BaAg2S2 (P-3m1): theory against experiment

### Volume
| source | value | notes |
|---|---|---|
| PET-OMat-S (machine-learned potential) | 24.58 Å³/atom | calculated |
| HSEsol | 23.15 Å³/atom | calculated |
| HSE | 24.23 Å³/atom | calculated |
| PET-MAD-S 1.6 (machine-learned potential) | 24.21 Å³/atom | calculated |
| GGA-PBE | 24.51 Å³/atom | calculated |
| SevenNet-0 (machine-learned potential) | 24.69 Å³/atom | calculated |
| r²SCAN | 24.11 Å³/atom | calculated |
| r2SCAN+rVV10 | 23.64 Å³/atom | calculated |
| LDA | 22.19 Å³/atom | calculated |
| GGA-PBEsol | 22.98 Å³/atom | calculated |
| PET-OMAD-S+D3(BJ) (machine-learned potential) | 21.92 Å³/atom | calculated |
| vdW-DF-C09 | 23.01 Å³/atom | calculated |
| MACE-MPA-0 (machine-learned potential) | 24.79 Å³/atom | calculated |
| SevenNet-l3i5 (machine-learned potential) | 24.7 Å³/atom | calculated |
| experiment | 23.97 Å³/atom | diffraction |

### Lattice constant c
| source | value | notes |
|---|---|---|
| GGA-PBE | 7.272 Å | calculated |
| GGA-PBEsol | 7.14 Å | calculated |
| r²SCAN | 7.238 Å | calculated |
| HSE | 7.235 Å | calculated |
| experiment | 7.194 Å | diffraction |

### Lattice constant a
| source | value | notes |
|---|---|---|
| GGA-PBEsol | 4.311 Å | calculated |
| r²SCAN | 4.381 Å | calculated |
| HSE | 4.397 Å | calculated |
| GGA-PBE | 4.417 Å | calculated |
| experiment | 4.386 Å | diffraction |